Within DFT (LDA), InAgMg2S4 (I-42m, #121) is found to have a calculated band-gap energy of 1.52 eV.
Within DFT (r2SCAN), Al2Ni3AuTi2 (P-4m2, #115) is found to have a ΔHf of -0.56 eV per atom.
Within DFT-PBEsol, RhKO2 (R-3m, #166) is found to have a V/N of 12.4 A^3/atom.
Ag3Zn (Pmmm, #47) was studied in DFT (LDA), where its DOS within ~0.2 eV of EF equals 0.279 states/eV per atom and its mean magnitude of the group velocity on the Fermi surface equals 10.85 10⁵ m/s.
Al3B2Sb5 (Imm2, #44) was studied in DFT (r2SCAN), where its ΔHf equals 0.10 eV per atom.
AlZn2Ba2 (Immm, #71) was studied in DFT (LDA) (remark: doubtful: it includes the strain energy of another functional's geometry), where its ΔHf equals -0.20 eV per atom.
Within DFT-PBEsol, HfZn2Ge (P4/mmm) is found to have a bulk modulus K of 116 GPa.
AlSrF6 (Fm-3m, #225) was studied in hybrid DFT (HSE06), where its frequency of the lowest Γ-point optical mode (negative values denote imaginary frequencies) equals 38.13 cm^-1.
Within EAM (force field), Pt5W (P-62m, #189) (at p = 3 GPa) is found to have a frequency of the lowest Γ-point optical mode (negative values denote imaginary frequencies) of 56.94 cm^-1.
Within hybrid DFT (HSE06), CrMgO2 (P4/mmm, #123) (remark: not the ground state; doubtful: it relaxed to a cell whose proportions differ from the given one's by over 8%) is found to have a frequency of the lowest Γ-point optical mode (negative values denote imaginary frequencies) of 216.8 cm^-1.
Within PBEsol+SOC, Mg2TaTi (P4/mmm, #123) is found to have a magnetic moment per atom of 0.23 μB per atom.
Al3Cu2NiTiY2 (Amm2, #38) was studied in r2SCAN+rVV10, where its ΔHf equals -0.45 eV per atom.
Ga2ZnSiAs3P (Cm, #8) was studied in r2SCAN+D4, where its V/N equals 21.2 A^3/atom.
Within DFT (r2SCAN), BiOsNb (F-43m, #216) (remark: without LO-TO splitting) is found to have a highest Γ-point phonon frequency of 178 cm^-1.
Within PET-MAD-S 1.6 (machine-learned potential), KHBr2 (I4/mcm) (remark: without LO-TO splitting) is found to have a highest Γ-point phonon frequency of 805 cm^-1.
Au2CuTa4 (Cmmm, #65) was studied in PET-OMat-S (machine-learned potential), where its polycrystalline shear modulus in the Voigt-Reuss-Hill approximation equals 76.00 GPa, its E_VRH equals 201.4 GPa, its Hill-averaged Poisson ratio equals 0.325, its longitudinal sound velocity vl (polycrystalline) equals 4.226 km s⁻¹, its speed of sound (shear waves, polycrystal) equals 2.150 km s⁻¹ and its θD from the mean sound velocity equals 278.8 K.
CaSiO3 (Cmcm) was studied in PET-MAD-S 1.6 (machine-learned potential), where its V/N equals 9.4 A^3/atom. When CaSiO3 (P-1) is measured, the volume is 13.36 Å³/atom (diffraction).
ordered PbHf0.5Zr0.5O3 (R3, #146) was studied in optB88-vdW, where its V/N equals 16.2 A^3/atom.
Within MACE-MPA-0 (machine-learned potential), ScLu3S8 (P1, #1) is found to have a ΔHf of -1.63 eV per atom.
Within DFT (r2SCAN), ordered CuIn0.5Al0.5Te2 (I-42m, #121) is found to have an a of 6.131 Å, a c-axis lattice parameter of 12.26 Å, a crystal density of 5.616 g/cm^3 and a mean nearest-neighbour distance of 2.620 Å.
Within DFT (r2SCAN), CdBeGeS3O (P1, #1) is found to have a crystal density of 3.875 g/cm^3, a mean nearest-neighbour distance of 1.949 Å, an a of 5.249 Å, a b of 5.531 Å, a c-axis lattice parameter of 5.781 Å and an avg. distance from O to its 2 NNs of 1.682 Å.
Within DFT-PBEsol, ordered Rb0.2Cs0.8F (C2/m, #12) is found to have a low-frequency dielectric constant of 9.4.
Within hybrid DFT (HSE06), CsAgO2 (C2/c) is found to have a crystal density of 4.540 g/cm^3, a mean nearest-neighbour distance of 2.243 Å, an a of 7.210 Å, a b of 9.975 Å, a c-axis lattice parameter of 5.835 Å and a conventional unit cell angle β of 108.0 deg.
Ti5Cr (P-1) was studied in DFT-PBEsol, where its ΔHf equals 0.05 eV per atom.
ordered In0.5Al0.5N (P3m1, #156) (+0.8% [1-100] uniaxial strain) was studied in hybrid DFT (HSE06), where its calculated Eg^dir equals 2.070 eV. As measured, In0.5Al0.5N (alloy, wurtzite, P63mc) has an optical gap of 2.56 eV (film, sputtered on sapphire, degenerate n-type 10^20-10^21 cm-3, Burstein-Moss shifted).
Ga4CdP4Se (R3m, #160) (+1% uniaxial deformation along [0001], cell otherwise fixed) was studied in DFT (r2SCAN), where its mean nearest-neighbour distance equals 2.400 Å, its distance from phosphorus to the closest atom in its first coordination shell equals 2.379 Å and its maximum first-shell P–neighbour separation r_max equals 2.510 Å.
WNi4 (I4/m) was studied in DFT (r2SCAN), where its a equals 5.683 Å, its c-axis lattice parameter equals 3.515 Å, its crystal density equals 12.24 g/cm^3 and its mean nearest-neighbour distance equals 2.509 Å. Measurements on it find a = 5.73, c = 3.533 Å (β, D1a MoNi4-type).
RuLu2Ca (P4/mmm, #123) was studied in hybrid DFT (HSE06), where its ΔHf equals -0.35 eV per atom.
Ga5InSb6 (P-4m2, #115) was studied in PET-MAD-S 1.6 (machine-learned potential), where its frequency of the lowest Γ-point optical mode (negative values denote imaginary frequencies) equals 36.84 cm^-1, its isotropic average of the lattice thermal conductivity tensor at 300 K equals 17.12 W m-1 K-1, its in-plane (⊥ c) lattice thermal conductivity at 300 K equals 19.40 W m-1 K-1, its lattice contribution to the c-axis thermal conductivity at 300 K equals 12.55 W m-1 K-1 and its isotopically pure lattice thermal conductivity κ_pure at 300 K, averaged over x, y and z equals 17.32 W m-1 K-1.
RhLiS2 (P-3m1, #164) was studied in PBEsol0, where its calculated band-gap energy equals 2.65 eV.
Within DD-r2SCANH+SOC, La2Sr2O2S3 (C2/m, #12) is found to have a calculated band-gap energy of 4.04 eV.
RuTi2ScN (I4/mcm, #140) was studied in rev-vdW-DF2 (remark: doubtful: it includes the strain energy of another functional's geometry), where its ΔHf equals -1.07 eV per atom.